At the HSEsol level, CsHgF2 (P-4m2) shows a calculated band gap of 1.92 eV.

At the DFT-r2SCAN level, Ba2O(O2) (I41/amd) shows a calculated band gap of 2.63 eV.

According to DFT-r2SCAN, CoInSn2 (Cmmm) has a calculated band gap of 0.00 eV.

At the DFT-r2SCAN level, Hf3TaSb4 (R3) shows a calculated band gap of 0.00 eV.

According to r2SCAN+rVV10, Pt3S2 (P-3m1) has a calculated band gap of 0.00 eV.

At the r2SCAN+rVV10 level, SnSe3 (P1) shows a calculated band gap of 0.24 eV.

According to r2SCAN+rVV10, CuSnP (P4/nmm) has a calculated band gap of 0.00 eV.

At the DFT-HSE06 level, Cd3IrO6 (Ia-3) shows a calculated band gap of 1.54 eV.

According to DFT-r2SCAN, GaMo3N5 (P31m) has a calculated band gap of 0.00 eV.

According to DFT-HSE06, HgAs2S4 (P21/c) has a calculated band gap of 2.84 eV.

According to DFT-HSE06, SiNI (Pca21) has a calculated band gap of 3.50 eV.

According to DFT-HSE06, zincblende lithium iodide (F-43m) has a calculated band gap of 5.41 eV. In the lab, LiI (Fm-3m) shows a band gap of 6.0 eV.

According to DD-r2SCANH with spin-orbit coupling, VAsO5 (P1) has a calculated band gap of 5.78 eV.

At the DFT-HSE06 level, Hg3P2 (mercuric phosphide) (R-3m) shows a calculated band gap of 1.80 eV.

According to DFT-r2SCAN, BaCr2Te4 (R-3m) has a calculated band gap of 0.00 eV.

At the r2SCAN+rVV10 level, Au2MoO4(CO2) (I-4c2) shows a calculated band gap of 2.20 eV.

According to DFT-r2SCAN, AgSc(TeO3)2 (P-3) has a calculated band gap of 3.12 eV.

At the DFT-HSE06 level, Nd2MgIrO6 (P21/c) (remark: 4f levels left out) shows a calculated band gap of 1.52 eV.

At the HSE06+D3 level, BaFe2O3(OH)2·9H2O (P-1) shows a calculated band gap of 4.60 eV.

According to DFT-HSE06, MgZn7Se8 (F-43m) has a calculated band gap of 2.49 eV.

According to DFT-HSE06, VO2 (vanadium(IV) oxide) (Pmma) has a calculated band gap of 1.91 eV. Measurements on VO2 (monoclinic) find a band gap of 0.7 eV (semiconducting phase below 67 C).

At the r2SCAN+U level, Cu5FeSc5CrO13 (P3m1) shows a calculated band gap of 1.21 eV.

According to DFT-HSE06, HgZnF4 (Cmc21) has a calculated band gap of 3.75 eV.

At the DFT-HSE06 level, Fe2(S2)(SO4)2·22H2O (P-1) shows a calculated band gap of 1.77 eV.

At the DFT-HSE06 level, CrV2O5 (Cc) shows a calculated band gap of 2.23 eV.

According to DFT-HSE06, BaSO4 (barium sulphate) (I-4) has a calculated band gap of 7.37 eV.

At the r2SCANh level, CaAl2S4 (calcium thioaluminate) (Pc) shows a calculated band gap of 4.73 eV. In the lab, CaAl2S4 (Fddd) shows a band gap of 4.83 eV (single crystal, 13 K, optical absorption).

According to DFT-r2SCAN, FeNi2Au (P4/mmm) has a calculated band gap of 0.00 eV.

At the GW (G₀W₀@HSE06) level, CsRbO (R-3m) shows a calculated band gap of 2.55 eV.

At the DFT-HSE06 level, Y3O3TeCl (P4/nmm) shows a calculated band gap of 1.69 eV.

At the TASK level, SrCaGe (Pnma) shows a calculated band gap of 1.31 eV.

According to HSE06 with spin-orbit coupling, Ag2ZnSiS4 (Pc) has a calculated band gap of 2.96 eV. When it is measured, the band gap is 3.28 eV (monoclinic, direct).